Simulation summary

Task: estimate the HSE03 result for trigonal ordered Sc0.5Al0.5N (P3m1) (at a pressure of 12 GPa).
Answer: theoretical minimum direct band gap 4.448 eV

Measurements on unstrained Si3N4 (P31c) find an optical gap of 5.6 eV (powder, diffuse reflectance edge).
Task: estimate the r2SCAN result for α-silicon nitride (P31c) (under biaxial strain of -1.2% in the (0001) plane).
Answer: theoretical minimum direct band gap 5.607 eV

Measurements on unstrained CaS (Fm-3m) find a smallest direct gap of 5.3 eV.
Q: What does r²SCAN+D3(BJ) give for cubic calcium sulfide (Fm-3m) (in the unit cell of CaSe)?
A: The theoretical minimum direct band gap is 3.775 eV.

Task: estimate the PBEsol result for tetragonal SrCaZrTiO6 (P4/n) (+2.4% uniaxial deformation along [110], cell otherwise fixed).
Answer: theoretical minimum direct band gap 2.613 eV

Q: What does HSE06@PBE give for Ge5Si3 (Cm)?
A: The theoretical minimum direct band gap is 0.815 eV.

When CsCl (CsCl type, Pm-3m) is measured, the band gap is 8.3 eV (mostly low-temperature values).
Task: estimate the HSE06@PBE result for rock-salt cesium chloride.
Answer: theoretical minimum direct band gap 6.365 eV

Q: What does HSE06 give for trigonal ZrSSe (P3m1)?
A: The theoretical minimum direct band gap is 2.007 eV.

Task: estimate the PBE result for monoclinic SnCSi2O8 (C2) (under biaxial strain of -1.5% in the (010) plane).
Answer: theoretical minimum direct band gap 2.934 eV